Calculated properties

TaWAs$_2$ (#38) / DFT (r2SCAN) / V/N 16.5 Å3/atom
L12 TaRh$_3$ / PET-MAD-S 1.6 (machine-learned potential) / V/N 14.5 Å3/atom; vs expt.: volume 14.38 Å³/atom (diffraction)
KLi2As (R-3m) / DFT (r2SCAN) / V/N 23.7 Å3/atom
Pt$_3$Ag$_7$ (#25) / PET-OMAD-S (machine-learned potential) / V/N 16.0 Å3/atom
YScAsTe (#8) / DFT (r2SCAN) / V/N 25.0 Å3/atom
W3Mo2 (R-3m) / DFT (r2SCAN) / V/N 15.9 Å3/atom
NbNi$_4$ (#74) / PET-OMat-S (machine-learned potential) / V/N 12.1 Å3/atom
CdZn2SeTe2 (I-4m2) / hybrid DFT (HSE06) / V/N 28.9 Å3/atom
HfRhNiZn (I-4m2) / r²SCAN+rVV10 / V/N 14.3 Å3/atom
NbMoPd4 (Pmmm) / DFT (r2SCAN) / V/N 15.2 Å3/atom
CdHg2Te3 (I-4m2) / DFT-PBEsol / V/N 34.4 Å3/atom
ordered Cd$_{0.2}$Zn$_{0.8}$O (#139) / hybrid DFT (HSE06) / V/N 10.6 Å3/atom